Simulation summary

formula  symmetry  case  method  remark  result  observed
InAl3P2SbAs  Cm  +2% biaxial strain in the (100) plane  HSE  -  computed smallest direct gap 1.435 eV; hole mass (harmonic mean over directions) 0.245 m_e; energy relative to the unstrained cell 9.238 meV/atom; mean in-plane stress, positive in tension 2.970 GPa  -
Y2O2Te  I4/mmm  on the lattice of U2O2Te  r²SCAN  -  computed band gap 1.39 eV  -
intermetallic Ru2Cu4Al5In3  C2  -  r²SCAN  doubtful: it includes the strain energy of another functional's geometry  formation energy -0.19 eV/atom  -
cesium indium zinc fluoride (CsInZnF6)  P312  -  GGA-PBEsol  without LO-TO splitting  highest zone-center phonon 469 cm-1  -
Ni3AuCu2  P6/mmm  -  r²SCAN  -  formation energy 0.31 eV/atom  -
intermetallic FePtNi14  Amm2  biaxial ε∥ = -2.25%, (100) plane  r²SCAN  -  volume 10.7 Å³/atom  -
MnCoGa  I4mm  -  PET-OMat-S (machine-learned potential)  -  shear modulus (Hill average) 52.04 GPa; Young's modulus (Hill average) 138.0 GPa; elastic constant C11 156.7 GPa; elastic constant C12 123.1 GPa; elastic constant C13 111.1 GPa; elastic constant C33 187.6 GPa  -
calcium aluminum tin oxide (Ca6AlSnO2)  Fm-3m  biaxial ε∥ = +3%, (001) plane  SOGGA  -  density of states within about 0.2 eV of the Fermi level 0.435 states/eV per atom; energy relative to the unstrained cell 7.421 meV/atom; mean in-plane stress, positive in tension 1.951 GPa  -
BrCdClFK  P1  -  PET-MAD-S 1.6 (machine-learned potential)  -  bulk modulus 15 GPa  -
intermetallic LaCoZn3  Pm-3m  external pressure of 15 GPa  PBEsol+U+SOC  -  density of states within about 0.2 eV of the Fermi level 0.771 states/eV per atom; largest spin moment on one atom 0.002 μB  -
Al2S4Te  C2/m  cell parameters taken from In2TeS4  rev-vdW-DF2  -  bulk modulus 10 GPa  -
Ca2MgTe3  Immm  -  GGA-PBEsol  -  hole mass (harmonic mean over directions) 0.323 m_e; shear modulus (Hill average) 25.78 GPa; Young's modulus (Hill average) 64.46 GPa; Poisson's ratio (Hill average) 0.250; longitudinal speed of sound in a polycrystal 4.112 km/s  -
BaFeRhO6  P312  at 1.5 GPa  vdW-DF-cx  doubtful  density of states within about 0.2 eV of the Fermi level 0.284 states/eV per atom; spin polarisation near the Fermi level 32.59 %; largest spin moment on one atom 1.797 μB  -
calcium aluminum telluride (CaAl2Te4)  I422  +3% (110) biaxial strain, out-of-plane dimension fixed  HSE  -  mean distance to the nearest neighbour 2.764 Å; shortest distance from Te to its first shell of neighbours 2.640 Å; longest distance from Te to its first shell of neighbours 2.650 Å  -
YPd5Al4  P4/mmm  -0.75% uniaxial strain along [100]  r²SCAN+SOC  -  computed band gap 0.00 eV  -
tantalum vanadium platinum antimonide (Ta5VPtSb)  Pmm2  -  HSE  -  magnetic moment 0.32 μB/atom  -
intermetallic Zr2CoNi  Amm2  -3% [001] uniaxial strain  EAM (force field)  doubtful: it relaxed to a cell whose proportions differ from the given one's by over 8%  energy relative to the unstrained cell 8.269 meV/atom; uniaxial stress, positive in tension -5.626 GPa  -
HgTe (mercury telluride)  Pnma  -  rev-vdW-DF2  -  lattice constant a 9.299 Å; lattice constant b 4.577 Å; lattice constant c 6.265 Å; density 8.175 g/cm³; mean distance to the nearest neighbour 2.798 Å  HgTe (F-43m): density = 8.17 g/cm³
potassium uranium fluoride (KUF6)  R-3  -  N12  -  magnetic moment 0.12 μB/atom  -
intermetallic IrCo3Ni  Imm2  biaxial ε∥ = -1%, (010) plane  rVV10  -  density of states within about 0.4 eV of the Fermi level 1.377 states/eV per atom; largest spin moment on one atom 1.706 μB; energy relative to the unstrained cell 2.399 meV/atom; mean in-plane stress, positive in tension -3.314 GPa  -
YbNbO4 (ytterbium niobate)  I4_1/amd  -  mBJ  4f levels left out  computed band gap 5.14 eV  YbNbO4 (monoclinic fergusonite, C2/c): band gap = 4.9 eV (powder, UV-vis diffuse reflectance)
AlGa5P2Sb4  C2  -  PET-MAD-S 1.6 (machine-learned potential)  -  elastic Debye temperature 299.1 K  -
intermetallic Li2CdMg  F-43m  -  PET-OMAD-S (machine-learned potential)  -  lowest optical phonon at the zone centre (negative if imaginary) 162.0 cm⁻¹  -
C5H5BO4  P21/c  +1.2% biaxial strain in the (001) plane  vdW-DF  -  computed band gap 2.57 eV  -